- TiN: r2SCAN length of lattice vector a 4.232 angstrom [measured: a = 4.246 Å (fcc)]
- La-substituted GaN in the layered hexagonal phase, kept flat, with La at 16.7% cation-site occupancy, clamped to the wurtzite phase's (0001) plane at +2% biaxial strain, one quasi-random Ga40La8N48 cell: r2SCAN+rVV10 (remark: not checked against measurements) unit-cell dimension a 3.379 angstrom, c 5.207 angstrom
- anatase TiO₂ supercell of 8 formula units with 4 In and 4 Sb substituting for Ti, lowest arrangement found, stress-free, space group I-4m2, the ideal anatase cell's axes a ≤ b: r2SCAN+rVV10 (remark: not checked against measurements) length of lattice vector a 3.950 angstrom, b-axis lattice constant 3.950 angstrom, lattice constant c 10.549 angstrom, V/Z 41.15 Å³
- wz-AlN with a cation-site La concentration of 16.7%, (0001) film at -1% biaxial strain, one quasi-random Al40La8N48 cell: r2SCAN (remark: not checked against measurements) unit-cell dimension a 3.218 angstrom, c 5.235 angstrom
- cubic zinc-blende AlN with 41.7% of the cations substituted by Y, stress-free, one quasi-random Al28Y20N48 cell: r2SCAN (remark: not checked against measurements) unit-cell dimension a 4.727 angstrom
- perovskite BaSnO3, (001) film at 0% biaxial strain, space group I4/mcm, pseudocubic axes a ≤ b: PBEsol (remark: not checked against measurements; its symmetry isn't settled) length of lattice vector a 4.122 angstrom, b-axis lattice constant 4.122 angstrom, lattice constant c 4.120 angstrom, V/Z 70.02 Å³, average M–X–M angle between connected octahedra 175.8 deg
- L12 Al3Lu (Pm-3m): RPBE length of lattice vector a 4.223 angstrom [measured: a = 4.186 Å]
- 8-formula-unit anatase TiO₂ supercell with 5 Ge substituted for Ti, one quasi-random cell, stress-free, space group P2, the ideal anatase cell's axes a ≤ b: LDA (remark: not checked against measurements) length of lattice vector a 3.699 angstrom, b-axis lattice constant 3.699 angstrom, lattice constant c 9.291 angstrom, V/Z 31.78 Å³, greatest deviation of any interaxial angle from 90° 0.2 deg
- La₂PBr₂ (P-3m1): r2SCAN (remark: without dispersion, so weakly bound layers or chains may lie too far apart) length of lattice vector a 4.274 angstrom, lattice constant c 10.350 angstrom
- rs-ZnO with 33.3 cation% Mg, stress-free, one quasi-random Zn32Mg16O48 cell: PBEsol (remark: not checked against measurements) unit-cell dimension a 4.248 angstrom
- wurtzite Al0.75Sc0.25N with Si on 6.25% of the cation sites and compensating vacancies on 2.08% of the cation sites, (0001) film at -2% biaxial strain, one quasi-random Al32Sc12Si3N48 cell: LDA (remark: not checked against measurements) unit-cell dimension a 3.130 angstrom, c 5.041 angstrom
- Pca2₁ ZrO₂ with Y on 6.25% and Ta on 6.25% of the cation sites, stress-free, one quasi-random Zr28Y2Ta2O64 cell: r2SCAN+rVV10 (remark: not checked against measurements) unit-cell dimension a 5.274 angstrom, b lattice parameter 5.069 angstrom, c 5.090 angstrom
- wurtzite AlN:In with 25% cation substitution and In columns running along the c axis, stress-free, Al36In12N48 cell: LDA (remark: not checked against measurements) unit-cell dimension a 3.188 angstrom, c 5.126 angstrom
- vacancy-compensated Sr-doped Pca2₁ Hf₀.₅Zr₀.₅O₂, Sr on 3.12% of cation sites and vacancies on 1.56% of O sites, (001) film at -2% biaxial strain, one quasi-random Zr16Hf15SrO63 cell: LDA (remark: not checked against measurements) unit-cell dimension a 5.103 angstrom, b lattice parameter 4.903 angstrom, c 5.112 angstrom
- wz-Al₀.₇₅Sc₀.₂₅N with a cation-site La concentration of 16.7%, (0001) film at +2% biaxial strain, one quasi-random Al28Sc12La8N48 cell: PBEsol (remark: not checked against measurements) unit-cell dimension a 3.435 angstrom, c 5.054 angstrom
- rutile-structured TiO₂ with Ti-site co-substitution of 1 Al and 1 Ta per 8-f.u. supercell, lowest arrangement found, (110) film clamped to the lattice of RuO2, space group Cm, the ideal rutile cell's axes a ≤ b: PBEsol (remark: not checked against measurements; for one orientation of the dopants) length of lattice vector a 4.506 angstrom, b-axis lattice constant 4.506 angstrom, lattice constant c 3.094 angstrom, V/Z 31.40 Å³, greatest deviation of any interaxial angle from 90° 0.8 deg
- Ruddlesden-Popper phase Ca₃Ti₂O₇, (001) film at +2% biaxial strain, space group Cmc21, the ideal Ruddlesden-Popper cell's axes a ≤ b: r2SCAN+rVV10 (remark: not checked against measurements) length of lattice vector a 3.900 angstrom, b-axis lattice constant 3.900 angstrom, lattice constant c 19.004 angstrom, V/Z 144.54 Å³, average M–X–M angle between connected octahedra 156.6 deg
- vacancy-compensated Ni-doped Pca2₁ ZrO₂, Ni on 9.38% of cation sites and vacancies on 4.69% of O sites, stress-free, one quasi-random Zr29Ni3O61 cell: HSE06 (remark: not checked against measurements) unit-cell dimension a 5.220 angstrom, b lattice parameter 5.070 angstrom, c 5.085 angstrom
- layered hexagonal (held flat) Al0.83Sc0.17N with Lu on 4.17% of the cation sites, stress-free, one quasi-random Al38Sc8Lu2N48 cell: LDA (remark: not checked against measurements) unit-cell dimension a 3.365 angstrom, c 4.212 angstrom
- wurtzite Al0.67Sc0.33N with Ca on 2.08% of the cation sites and Ti on 2.08% of the cation sites, stress-free, one quasi-random Al30Sc16TiCaN48 cell: LDA (remark: not checked against measurements) unit-cell dimension a 3.268 angstrom, c 4.907 angstrom
- wz-GaN with a cation-site B concentration of 20.8%, stress-free, one quasi-random Ga38B10N48 cell: PBEsol (remark: not checked against measurements) unit-cell dimension a 3.044 angstrom, c 5.032 angstrom
- Zr-substituted wurtzite Al₀.₇₅Sc₀.₂₅N (cation-site fraction 6.25%) with compensating cation vacancies (cation-site fraction 2.08%), stress-free, one quasi-random Al32Sc12Zr3N48 cell: r2SCAN (remark: not checked against measurements) unit-cell dimension a 3.279 angstrom, c 4.949 angstrom
- Pd5GaP (P4/mmm): r2SCAN (remark: the lattice has imaginary phonons at 295 K in one or more functionals) length of lattice vector a 3.898 angstrom, lattice constant c 6.796 angstrom [measured: a = 3.871, c = 6.735 Å (tetragonal)]
- rutile TiO2 with 2 Al for Ti and 1 O vacancy in 16 formula units, lowest arrangement found, (101) film strained 50% of the way to the lattice of IrO2, space group Cm, the ideal rutile cell's axes: r2SCAN+rVV10 (remark: not checked against measurements; the rutile cell can't hold a distortion that may lower it; functionals give different space groups; for one orientation of the dopants) length of lattice vector a 4.593 angstrom, b-axis lattice constant 4.521 angstrom, lattice constant c 2.945 angstrom, V/Z 30.57 Å³, greatest deviation of any interaxial angle from 90° 1.1 deg